Volume, by material and method

DyNiSb (F-43m)
- calculated, DFT (LDA): 19.78 Å³/atom
- calculated, DFT-PBE: 21.38 Å³/atom
- calculated, DFT-PBEsol: 20.5 Å³/atom
- expt.: 20.92 Å³/atom (diffraction)

FeSeCl7 (P1)
- calculated, r2SCAN+rVV10: 26.42 Å³/atom
- calculated, r2SCAN+U+rVV10: 26.56 Å³/atom
- expt.: 27.82 Å³/atom (diffraction)

CsVP2O7 (P21/c)
- calculated, r2SCAN+U: 14.27 Å³/atom
- expt.: 14.11 Å³/atom (diffraction)

C5H11Cl2NO2PtS (P1)
- calculated, r2SCAN+rVV10: 10.68 Å³/atom
- expt.: 11.08 Å³/atom (130 K, diffraction)

Nd4Ni3O8 (I4/mmm)
- calculated, r2SCAN+U: 13.22 Å³/atom
- expt.: 12.94 Å³/atom (diffraction)
- expt.: 12.92 Å³/atom (diffraction)

Cs2S2O6 (P63mc)
- calculated, DFT-PBE: 22.58 Å³/atom
- calculated, DFT-r2SCAN: 20.37 Å³/atom
- calculated, r2SCAN+rVV10: 19.22 Å³/atom
- expt.: 20.19 Å³/atom (diffraction)

K2Cu(SeO4)2·6H2O (P21/c)
- calculated, r2SCAN+U+rVV10: 10.7 Å³/atom
- calculated, DFT-r2SCAN: 11.08 Å³/atom
- expt.: 11.17 Å³/atom (diffraction)

C6H7ClO3 (Pnma)
- calculated, r2SCAN+rVV10: 9.95 Å³/atom
- expt.: 10.50 Å³/atom (213 K, diffraction)